Simulation summary

Task: estimate the MACE-MPA-0 (machine-learned potential) result for MnAu2 in I4/mmm (-3% isotropic strain within the (001) plane).
Answer: energy relative to the unstrained cell 11.40 meV/atom and mean in-plane stress, positive in tension -3.240 GPa

Q: What does DFT (PBEsol) give for Al2PAs in Pmn2_1?
A: The transverse speed of sound in a polycrystal is 3.726 km/s and the elastic Debye temperature is 443.1 K.

Task: estimate the DFT (PBE) result for Lu2TaNbO8 in P2 (+2.4% isotropic strain within the (010) plane).
Answer: mean electron effective mass 4.34 m_e

Task: estimate the PBE+D3(BJ) result for hcp Ag in P63/mmc (+3% biaxial strain in the (0001) plane).
Answer: lowest optical phonon at the zone centre (negative if imaginary) 80.07 cm⁻¹

Task: estimate the DFT (PBEsol) result for Li4Na2HgPb in P4/mmm (+1.6% biaxial (001) strain at constant perpendicular cell length).
Answer: density of states within about 0.2 eV of the Fermi level 0.424 states/eV per atom, energy relative to the unstrained cell 1.436 meV/atom and mean in-plane stress, positive in tension 0.767 GPa

Task: estimate the DFT (LDA) result for PbSiGe2 in P3m1 (+1.5% biaxial strain in the (0001) plane) (remark: doubtful: it includes the strain energy of another functional's geometry).
Answer: energy relative to the unstrained cell 15.75 meV/atom

Q: What does DFT (PBEsol) give for MgZnO2 in P3m1?
A: The volume is 9.5 Å³/atom.

Task: estimate the DFT (PBE) result for Mg3ZnO4 in P3m1.
Answer: volume 12.2 Å³/atom

Task: estimate the PW91 result for beta-Zn2P2O7 in C2/m (remark: doubtful: it includes the strain energy of another functional's geometry).
Answer: formation energy -1.85 eV/atom
Experiment gives Zn2P2O7 (C2/c) a formation enthalpy of -600 kcal/mol (single crystal, 298.15 K).

Q: What does DFT (PBE) give for Ti8C5 in R-3m (-0.75% isotropic strain within the (0001) plane)?
A: The strain normal to the (0001) plane is 0.402 %.

Task: estimate the MACE-MPA-0+D3(BJ) (machine-learned potential) result for SnSrTi2O6 in P4/mmm.
Answer: lowest optical phonon at the zone centre (negative if imaginary) -163.2 cm⁻¹

Q: What does PET-OMat-S (machine-learned potential) give for hexagonal WSi2 in P6222 (remark: without LO-TO splitting)?
A: The highest zone-center phonon frequency is 415 cm-1.
Measurements on WSi2 (I4/mmm) find a highest zone-centre phonon of 450 cm⁻¹ (film, Raman scattering).

Q: What does DFT (PBE) give for KNi2In9 in P6/mmm (+2% biaxial strain in the (11-20) plane)?
A: The density of states within about 0.4 eV of the Fermi level is 0.342 states/eV per atom.

Task: estimate the DFT (PBE) result for BeZnO2 in I-42d.
Answer: static dielectric constant 9.2

Q: What does DFT (PBEsol) give for a sheet of GaSe?
A: The electron affinity is 3.78 eV.

Q: What does DFT (PBEsol) give for HfMoN2 in P-6m2?
A: The elastic Debye temperature is 613.1 K.